cubic Laves phase LaPt₂ / revPBE+D3 / cell volume per atom 19.2 Å³/atom; vs observed: volume = 19.58 Å³/atom (diffraction)
gadolinium scandate (Pnma) / PBE / cell volume per atom 12.8 Å³/atom; vs observed: volume = 12.47 Å³/atom (diffraction)
rock-salt ScN (Fm-3m) / PBE / cell volume per atom 11.5 Å³/atom; vs observed: volume = 10.94 Å³/atom (diffraction)
CsInCl₃ (I4/m) / rev-vdW-DF2 / cell volume per atom 31.7 Å³/atom
antifluorite magnesium plumbide / SCAN / cell volume per atom 26.4 Å³/atom; vs observed: volume = 26.62 Å³/atom (diffraction)
Fe2As (P4/nmm) / revPBE / cell volume per atom 13.6 Å³/atom; vs observed: volume = 13.10 Å³/atom (diffraction)
holmium orthovanadate (I4₁/amd) / LAK / cell volume per atom 13.4 Å³/atom; vs observed: volume = 12.98 Å³/atom (diffraction)
titanium dibromide (P3̄m1) / PBE / cell volume per atom 29.2 Å³/atom
rhombohedral antimony telluride (R3̄m) / PBE / cell volume per atom 35.7 Å³/atom; vs observed: volume = 31.97 Å³/atom (302 K, diffraction)
fluorite-type SrCl2 (Fm-3m) / r2SCAN+rVV10, at 300 K with vibrations / cell volume per atom 28.6 Å³/atom; vs observed: volume = 28.30 Å³/atom (diffraction)
Na₂MnGe₂Se₆ (I4/mcm) / BEEF-vdW / cell volume per atom 28.1 Å³/atom; vs observed: volume = 26.19 Å³/atom (153 K, diffraction)
monoclinic dicopper tin trisulfide / LAK / cell volume per atom 21.1 Å³/atom; vs observed: volume = 20.11 Å³/atom (diffraction)
kesterite copper zinc germanium selenide / PBE / cell volume per atom 22.6 Å³/atom; vs observed: Cu2ZnGeSe4 (I-42m): volume = 21.73 Å³/atom (diffraction)
DyCuGe (P6₃mc) / PBE+D3 / cell volume per atom 18.2 Å³/atom
cubic Heusler Ni₂MnGa / revPBE / cell volume per atom 12.5 Å³/atom
rock salt potassium iodide / r2SCAN+D3 / cell volume per atom 43.2 Å³/atom; vs observed: volume = 43.78 Å³/atom (diffraction)
Rh2S3 (Pbcn) / vdW-DF3-opt2 / cell volume per atom 15.7 Å³/atom; vs observed: volume = 15.54 Å³/atom (diffraction)
terbium iron garnet (Tb₃Fe₅O₁₂) / r2SCAN / cell volume per atom 11.8 Å³/atom; vs observed: volume = 12.02 Å³/atom (diffraction)
mercurous fluoride (I4/mmm) / PBE+D3 / cell volume per atom 19.2 Å³/atom; vs observed: volume = 18.25 Å³/atom (diffraction)
strontium tetraborate (Pmn2₁) / BEEF-vdW / cell volume per atom 8.7 Å³/atom; vs observed: volume = 8.37 Å³/atom (diffraction)
VAu₂ (Cmcm) / HSE06+D3 / cell volume per atom 16.0 Å³/atom; vs observed: volume = 15.93 Å³/atom (diffraction)
geikielite (magnesium titanate) (R3̄) / r2SCAN, at 300 K with vibrations / cell volume per atom 10.4 Å³/atom; vs observed: volume = 10.25 Å³/atom (diffraction)
lithium metaborate (P2₁/c) / r2SCAN+D3 / cell volume per atom 8.9 Å³/atom; vs observed: volume = 9.26 Å³/atom (diffraction)
monoclinic GaTe (C2/m) / r2SCAN+rVV10 / cell volume per atom 30.4 Å³/atom; vs observed: volume = 29.94 Å³/atom (diffraction)